Computed values

Task: estimate the optB86b-vdW result for CeRu4P12 [Im-3].
Answer: volume per atom 15.4 A^3/atom

Task: estimate the r2SCAN-L result for millerite (NiS) [R3m].
Answer: volume per atom 13.9 A^3/atom
Measurements on it find a volume of 13.96 Å³/atom (diffraction).

Task: estimate the r2SCANh result for AuCl3 (gold(III) chloride) [P2_1/c].
Answer: volume per atom 28.2 A^3/atom
In experiments on AuCl3 (P21/c), the volume is 26.81 Å³/atom (diffraction).

Q: What does SCAN give for YAG (YAG) [Ia-3d]?
A: The volume per atom is 10.8 A^3/atom.
When it is measured, the volume is 10.83 Å³/atom (diffraction).

Q: What does r2SCAN give for jeppeite (potassium hexatitanate) [C2/m]?
A: The volume per atom is 12.7 A^3/atom.
Measurements on K2Ti6O13 (C2/m) find a volume of 12.73 Å³/atom (diffraction).

Task: estimate the rVV10 result for LiAlSi2O6 [C2/c].
Answer: volume per atom 10.0 A^3/atom
Experimentally, it has a volume of 9.71 Å³/atom (293 K, diffraction).

Q: What does HSE06 give for Fe2As (diiron arsenide) [P4/nmm]?
A: The volume per atom is 14.7 A^3/atom.
In experiments on it, the volume is 13.10 Å³/atom (diffraction).

Q: What does HSE06+D3 give for Ag8SiS6 [Pna2_1]?
A: The volume per atom is 18.8 A^3/atom.
As measured, it has a volume of 19.59 Å³/atom (diffraction).